Within r²SCAN+U, Ag2CuO4 (space group Pc, monoclinic) is found to have a ΔEf of -0.34 eV per atom.

Within r²SCAN+rVV10, rock-salt TbTe is found to have a ΔEf of -1.57 eV per atom. In experiments on it, the formation enthalpy is -340 kJ/mol (powder, 298 K, EMF of concentration cells).

LiGaTiSiO6 (space group Cm, monoclinic) was studied in DFT (PBEsol), where its ΔEf equals -2.53 eV per atom.

Within DFT (r2SCAN), SnO (space group P212121, orthorhombic) is found to have a ΔEf of -1.29 eV per atom. Measurements on SnO (P4/nmm) find a formation enthalpy of -66.8 kcal/mol (from crystalline Sn).